First-principles data

With PBE, we obtain for clinopyroxene MgGeO3 (C2/c) a unit-cell edge length a of 9.719 Å, a b lattice parameter of 9.054 Å, a cell length c of 5.228 Å, a D_calc of 4.265 g/cm^3, a mean nearest-neighbour (NN) spacing of 1.820 Å and an angle β between the conventional lattice vectors a and c of 101.1 °. In experiments on it, a = 9.59, b = 8.923, c = 5.155 Å (high clinopyroxene, 40 K, X-ray powder diffraction, on the paper's own axes). In experiments on MgGeO3 (ilmenite, R-3), the density is 4.97 g/cm³. With PBEsol, we obtain for NbO6Pb2Sb (Amm2) (+2.4% biaxial strain in the (001) plane) a unit-cell edge length a of 8.279 Å, a b lattice parameter of 6.260 Å, a cell length c of 6.058 Å, a D_calc of 7.670 g/cm^3, a mean nearest-neighbour (NN) spacing of 2.055 Å and a shortest center-to-vertex distance in the Nb coordination polyhedron of 1.848 Å. Calculations on MoSe2Te2W (P-6m2) (-0.75% biaxial strain in the (0001) plane) with r²SCAN+D3(BJ) yield a unit-cell edge length a of 3.390 Å, a cell length c of 13.60 Å, a D_calc of 8.498 g/cm^3, a mean nearest-neighbour (NN) spacing of 2.623 Å, a shortest center-to-vertex distance in the Se coordination polyhedron of 2.547 Å and a maximum distance from Se to its first-shell neighbors of 2.547 Å. Calculations on Si5Sn (C2/m) (+1.5% biaxial strain in the (100) plane) with LDA yield a unit-cell edge length a of 13.06 Å, a b lattice parameter of 4.006 Å, a cell length c of 11.36 Å, a D_calc of 3.216 g/cm^3, a mean nearest-neighbour (NN) spacing of 2.382 Å and a shortest center-to-vertex distance in the Si coordination polyhedron of 2.301 Å. With PBEsol, we obtain for GaAl3As2Sb2 (P3m1) a unit-cell edge length a of 4.176 Å, a cell length c of 13.78 Å, a D_calc of 4.342 g/cm^3 and a mean nearest-neighbour (NN) spacing of 2.521 Å. With PBE, we obtain for HfZr3O8 (P-4m2) a unit-cell edge length a of 3.616 Å, a cell length c of 10.54 Å, a D_calc of 6.986 g/cm^3 and a mean nearest-neighbour (NN) spacing of 2.076 Å. With PBEsol, we obtain for Ga3InP4 (R3m) (+0.8% biaxial strain in the (11-20) plane) a unit-cell edge length a of 3.938 Å, a cell length c of 38.86 Å, a D_calc of 4.303 g/cm^3, a mean nearest-neighbour (NN) spacing of 2.382 Å, a shortest center-to-vertex distance in the P coordination polyhedron of 2.355 Å and a maximum distance from P to its first-shell neighbors of 2.551 Å. With LDA, we obtain for CdMgO4Zn2 (Pm) a unit-cell edge length a of 5.290 Å, a b lattice parameter of 3.273 Å, a cell length c of 11.49 Å, a D_calc of 5.534 g/cm^3, a mean nearest-neighbour (NN) spacing of 1.970 Å and an angle β between the conventional lattice vectors a and c of 90.49 °. With PBEsol, we obtain for C2NbTa (R-3m) a unit-cell edge length a of 3.142 Å, a cell length c of 15.41 Å, a D_calc of 11.26 g/cm^3 and a mean nearest-neighbour (NN) spacing of 2.217 Å. With PBEsol, we obtain for As4Ga4ScTa2Y (C222) (+2% uniaxial strain along [100]) a unit-cell edge length a of 9.009 Å, a b lattice parameter of 9.044 Å, a cell length c of 5.131 Å, a D_calc of 8.535 g/cm^3, a mean nearest-neighbour (NN) spacing of 2.683 Å and a shortest center-to-vertex distance in the Y coordination polyhedron of 2.766 Å. Calculations on Ba2O6SnTi (P4/mmm) (at 6 GPa) with PBE yield a unit-cell edge length a of 4.055 Å, a cell length c of 8.073 Å, a D_calc of 6.721 g/cm^3, a mean nearest-neighbour (NN) spacing of 2.160 Å, a shortest center-to-vertex distance in the Sn coordination polyhedron of 2.027 Å and a maximum distance from Sn to its first-shell neighbors of 2.094 Å. With PBEsol, we obtain for Al3As2Sb (P3m1) (-1.5% uniaxial strain along [1-100]) a unit-cell edge length a of 4.079 Å, a cell length c of 20.43 Å, a D_calc of 3.939 g/cm^3, a mean nearest-neighbour (NN) spacing of 2.501 Å, a shortest center-to-vertex distance in the As coordination polyhedron of 2.467 Å and a maximum distance from As to its first-shell neighbors of 2.499 Å. Calculations on Al4CoPtRu2 (Cmmm) with r2SCAN yield a unit-cell edge length a of 5.957 Å, a b lattice parameter of 11.70 Å, a cell length c of 3.005 Å, a D_calc of 8.948 g/cm^3 and a mean nearest-neighbour (NN) spacing of 2.543 Å. With PBEsol, we obtain for barium manganite (P6_3mc) (+1.5% biaxial strain in the (0001) plane) a unit-cell edge length a of 5.725 Å, a cell length c of 4.862 Å, a D_calc of 5.781 g/cm^3, a mean nearest-neighbour (NN) spacing of 2.083 Å, a shortest center-to-vertex distance in the Ba coordination polyhedron of 2.822 Å and a maximum distance from Ba to its first-shell neighbors of 3.630 Å. Experimentally, unstrained BaMnO3 (P63mc) has a = 5.7, c = 4.816 Å (powder X-ray diffraction). Experimentally, unstrained BaMnO3 (α, BaNiO3 type, P63mc) has a density of 6.06 g/cm³ (pycnometry). With PBE, we obtain for NbO6Sr2Zr (P4/mmm) (at 6 GPa) a unit-cell edge length a of 4.070 Å, a cell length c of 8.146 Å, a D_calc of 5.604 g/cm^3, a mean nearest-neighbour (NN) spacing of 2.189 Å, a shortest center-to-vertex distance in the Sr coordination polyhedron of 2.865 Å and a maximum distance from Sr to its first-shell neighbors of 2.893 Å. With PBEsol, we obtain for AsInPSb (Pmm2) (+0.75% biaxial strain in the (010) plane) a unit-cell edge length a of 4.010 Å, a b lattice parameter of 5.524 Å, a cell length c of 4.098 Å, a D_calc of 6.264 g/cm^3, a mean nearest-neighbour (NN) spacing of 2.693 Å and a shortest center-to-vertex distance in the P coordination polyhedron of 2.691 Å. With PBE+D3(BJ), we obtain for ReS3SeW (P3m1) a unit-cell edge length a of 3.139 Å, a cell length c of 12.43 Å, a D_calc of 8.531 g/cm^3 and a mean nearest-neighbour (NN) spacing of 2.422 Å. Calculations on sylvite (potassium chloride) with PBE yield a unit-cell edge length a of 6.382 Å, a D_calc of 1.905 g/cm^3 and a mean nearest-neighbour (NN) spacing of 3.191 Å. In experiments on it, a = 6.29 Å (300 K) and the density is 1.98 g/cm³ (sylvine). Calculations on Ge2NiRu (P2_1/m) with PBEsol yield a unit-cell edge length a of 5.660 Å, a b lattice parameter of 3.103 Å, a cell length c of 6.314 Å, a D_calc of 9.134 g/cm^3, a mean nearest-neighbour (NN) spacing of 2.393 Å and an angle β between the conventional lattice vectors a and c of 90.40 °. With r²SCAN+D3(BJ), we obtain for α-AuF6O2 (+1.5% biaxial strain in the (001) plane) a unit-cell edge length a of 4.791 Å, a b lattice parameter of 5.038 Å, a cell length c of 5.009 Å, a D_calc of 4.978 g/cm^3, a mean nearest-neighbour (NN) spacing of 1.751 Å and a shortest center-to-vertex distance in the F coordination polyhedron of 1.918 Å. As measured, AuF6O2 (P-1) has a = 4.935, b = 4.98, c = 5.013 Å (single crystal, 151 K, single-crystal X-ray diffraction, on the paper's own axes). Calculations on Ag3Cu3Bi2 (Pmm2) (+3% biaxial strain in the (001) plane) with PBE yield a unit-cell edge length a of 4.596 Å, a b lattice parameter of 5.980 Å, a cell length c of 5.607 Å, a D_calc of 10.05 g/cm^3, a mean nearest-neighbour (NN) spacing of 2.757 Å and a shortest center-to-vertex distance in the Ag coordination polyhedron of 2.760 Å. Calculations on titania (Fd-3m) (at 4.5 GPa) with PBE yield a unit-cell edge length a of 8.278 Å, a D_calc of 1.871 g/cm^3, a mean nearest-neighbour (NN) spacing of 1.792 Å and a shortest distance between titanium and a neighbouring atom of 1.792 Å. In the lab, TiO2 (rutile, P42/mnm) at ambient pressure shows a density of 4.25 g/cm³. With r2SCAN, we obtain for GeNa2S4Sr (I-42m) (-3% uniaxial strain along [001]) a unit-cell edge length a of 7.207 Å, a cell length c of 7.284 Å, a D_calc of 2.936 g/cm^3, a mean nearest-neighbour (NN) spacing of 2.443 Å, a shortest center-to-vertex distance in the Ge coordination polyhedron of 2.221 Å and a maximum distance from Ge to its first-shell neighbors of 2.221 Å. When unstrained GeNa2S4Sr (trigonal, R3c) is measured, the density is 2.998 g/cm³ (calculated from X-ray cell). With r2SCAN, we obtain for AsIn8PSb6 (Imm2) (+1.5% uniaxial strain along [100]) a unit-cell edge length a of 9.210 Å, a b lattice parameter of 9.086 Å, a cell length c of 12.74 Å, a D_calc of 5.465 g/cm^3, a mean nearest-neighbour (NN) spacing of 2.726 Å and a shortest center-to-vertex distance in the Sb coordination polyhedron of 2.790 Å.